Computed values

BLYP predicts that tetragonal bismuth oxyselenide (space group I4/mmm, tetragonal) has an a of 3.990 Å and a c-axis length of 12.757 Å. Experimentally, it has a = 3.88, c = 12.16 Å (tetragonal layered).
HSEsol predicts that trirutile zinc tantalate has an a of 4.708 Å and a c-axis length of 9.130 Å.
PBE0 predicts that tetragonal AlNdGe (space group I41md, tetragonal) has an a of 4.253 Å and a c-axis length of 14.641 Å. In experiments on it, a = 4.231, c = 14.636 Å (tetragonal LaPtSi type, 173 K, single crystal x-ray diffraction).
optB88-vdW predicts that tetragonal In3Ru (space group P42/mnm, tetragonal) has an a of 7.079 Å and a c-axis length of 7.352 Å. In experiments on it, a = 6.995, c = 7.236 Å (powder X-ray diffraction).
PBE+D3 predicts that double perovskite Ba2MgWO6 (space group Fm-3m) has an a of 8.113 Å. As measured, Ba2MgWO6 (Fm-3m) has a = 8.099 Å (powder X-ray diffraction).
rVV10 gives tetragonal Mg3SrSiN4 (space group I41/a, tetragonal) an a of 11.646 Å and a c-axis length of 13.629 Å. In experiments on it, a = 11.495, c = 13.512 Å (293 K, diffraction).
MS2 gives CsGeB3O7 (space group Pna21) an a of 9.602 Å, a b-axis length of 9.885 Å and a c-axis length of 6.999 Å. In experiments on it, a = 9.542, b = 9.823, c = 7.009 Å (293 K, diffraction, on the paper's own axes).
PBE0 gives alpha-moly disilicide an a of 3.189 Å and a c-axis length of 7.797 Å. As measured, MoSi2 (I4/mmm) has a = 3.203, c = 7.877 Å (tetragonal).
BEEF-vdW gives cubic Sn2Ir (space group Fm-3m, cubic) an a of 6.470 Å. In experiments on Sn2Ir (Fm-3m), a = 6.34 Å (fluorite, 298 K).
B3LYP predicts that W18O49 (space group P2/m) has an a of 14.137 Å, a b-axis length of 3.796 Å, a c-axis length of 17.833 Å and a unit cell parameter beta of 110.57 degrees. In experiments on it, a = 18.318, b = 3.783, c = 14.028 Å (diffraction structure refinement, on the paper's own axes).
r²SCAN gives rhombohedral chromium(III) sulphate (space group R-3, rhombohedral) an a of 8.126 Å and a c-axis length of 22.069 Å. Experiment gives it a = 8.124, c = 21.944 Å (diffraction).
r²SCAN gives monoclinic NaSb (space group P21/c, monoclinic) an a of 6.783 Å, a b-axis length of 6.338 Å, a c-axis length of 12.471 Å and a unit cell parameter beta of 117.11 degrees. Experiment gives it a = 6.8, b = 6.34, c = 12.48 Å (experimental cell quoted from Crystal Structures 1, on the paper's own axes).
revPBE gives LuNiC2 (space group Amm2) an a of 3.508 Å, a b-axis length of 4.512 Å and a c-axis length of 5.989 Å. Experiment gives it a = 3.45, b = 4.479, c = 5.986 Å (295 K, powder X-ray diffraction, on the paper's own axes).
MS2 predicts that cubic potassium niobium oxide has an a of 3.995 Å. Measurements on it find a = 4.021 Å (cubic perovskite, high-temperature cubic phase).
revPBE+D3 predicts that orthorhombic ZnTm2BaO5 (space group Pnma, orthorhombic) has an a of 12.197 Å, a b-axis length of 5.656 Å and a c-axis length of 6.990 Å. When it is measured, a = 12.255, b = 5.678, c = 7.019 Å (diffraction, on the paper's own axes).
SCAN gives B2 caesium bromide an a of 4.302 Å. When CsBr (Pm-3m) is measured, a = 4.29 Å (CsCl type (B2), 298 K).
rVV10 gives Bi12SiO20 (space group I23) an a of 10.242 Å. As measured, it has a = 10.1 Å (cubic, single crystal).
PBE gives Na2B8O13 (space group P21/c) an a of 8.649 Å, a b-axis length of 18.090 Å, a c-axis length of 6.639 Å and a unit cell parameter beta of 93.95 degrees.
rVV10 gives cubic trimanganese silicide (space group Fm-3m, cubic) an a of 5.634 Å. Measurements on it find a = 5.722 Å (DO3).
r2SCAN+D3 predicts that monoclinic Bi4Pb7Se13 (space group C2/m, monoclinic) has an a of 14.076 Å, a b-axis length of 4.228 Å, a c-axis length of 23.662 Å and a unit cell parameter beta of 96.78 degrees. Experimentally, it has a = 13.991, b = 4.262, c = 23.432 Å (300 K, on the paper's own axes).
PBE0 predicts that orthorhombic Mg2GeSe4 (space group Pnma, orthorhombic) has an a of 13.517 Å, a b-axis length of 7.862 Å and a c-axis length of 6.329 Å.
LDA predicts that orthorhombic barium manganese tetrafluoride (space group Cmc21, orthorhombic) has an a of 4.162 Å, a b-axis length of 14.650 Å and a c-axis length of 5.768 Å. In experiments on BaMnF4 (Cmc21), a = 4.22 Å (on the paper's own axes).
optB88-vdW predicts that Cu2CdSiS4 (space group Pmn21) has an a of 7.665 Å, a b-axis length of 6.491 Å and a c-axis length of 6.292 Å. In the lab, it shows a = 7.609, b = 6.481, c = 6.249 Å (single crystal, 296 K, single-crystal XRD, on the paper's own axes).
BEEF-vdW predicts that monoclinic In2Na2GeSe6 (space group Cc, monoclinic) has an a of 12.986 Å, a b-axis length of 8.342 Å, a c-axis length of 13.204 Å and a unit cell parameter beta of 108.70 degrees.